Simulation summary

Task: estimate the HSE06@PBE result for a sheet of 3R-MoSe2 [R3m] (2 layers).
Answer: computed electronic band gap 1.60 eV
Experiment gives MoSe2 (3-layer polytype, R3m) an optical gap of 1.51 eV (nanostructure, 2 layers, photoluminescence).

Q: What does r²SCAN give for a (112̄0)-oriented surface of TaP (tantalum phosphide) [No. 187] (8.2 Å film)?
A: The computed electronic band gap is 0.00 eV.
Measurements on bulk TaP (I41md) find a band gap of 0 eV (metallic, no gap).

Task: estimate the optB88-vdW result for a freestanding sheet of Hf₂TiS₆.
Answer: computed electronic band gap 0.65 eV

Q: What does GGA-PBE give for ordered Hf₀.₇₅Zr₀.₂₅O₂ [No. 121]?
A: The computed electronic band gap is 4.57 eV.

Task: estimate the HSE06 result for ordered Mg₀.₇₅Zn₀.₂₅O [No. 166].
Answer: computed electronic band gap 5.14 eV

Task: estimate the HSE06@PBE result for Si₂GeO₆ [No. 5].
Answer: computed electronic band gap 6.48 eV

Task: estimate the HSE06@PBE result for a (010)-oriented Sr₂CN₂Cl₂ surface [No. 12] (4.2 Å film).
Answer: computed electronic band gap 4.31 eV

Task: estimate the PBE+D3(BJ) result for a (112̄0)-oriented ordered Mg₀.₅Zn₀.₅O surface [No. 156] (4.9 Å film).
Answer: computed electronic band gap 2.22 eV
In experiments on Mg0.5Zn0.5O (alloy), the band gap is 4.5 eV (film).

Q: What does GGA-PBE give for a (001)-oriented BiCa₂ surface [No. 139] (8.5 Å film)?
A: The computed electronic band gap is 0.00 eV.

Q: What does HSE06@PBE give for a (100)-oriented surface of PdP₂ (palladium diphosphide) [No. 15] (5.9 Å film) (remark: doubtful: the step to a band edge, which was taken from another method's bands, may not hold here)?
A: The computed electronic band gap is 0.48 eV.
Measurements on bulk PdP2 (C2/c) find a band gap of 0.65 eV.

Task: estimate the GGA-PBEsol result for a (0001)-oriented hexagonal SnNi₃ surface (4.2 Å film).
Answer: computed electronic band gap 0.00 eV
In the lab, bulk SnNi3 (P63/mmc) shows a band gap of 0 eV (metallic, no gap).

Task: estimate the HSE06@PBE result for a (110)-oriented chalcopyrite magnesium silicon nitride surface (6.5 Å film).
Answer: computed electronic band gap 3.65 eV
Experimentally, bulk MgSiN2 (wurtzite-type superstructure, orthorhombic, Pna21) has a band gap of 5.6 eV (powder, X-ray absorption and emission spectroscopy).

Q: What does PBE0@PBE give for alpha-aluminum oxide [No. 167]?
A: The computed electronic band gap is 8.47 eV.
Measurements on Al2O3 (R-3c) find a band gap of 8.8 eV (α, direct).

Q: What does optB88-vdW give for a freestanding sheet of antimonselite (antimony triselenide) (2 layers)?
A: The computed electronic band gap is 0.83 eV.
As measured, bulk Sb2Se3 (orthorhombic, Pnma) has a band gap of 1.2 eV.

Task: estimate the r2SCAN+D4 result for a (111) film of CaCd3 (about 13 Å thick, with Bi for the outermost Ca).
Answer: computed electronic band gap 0.00 eV

Task: estimate the HSE06@PBE result for CuAu-ordered GaAlAs2 [P-4m2].
Answer: computed electronic band gap 1.56 eV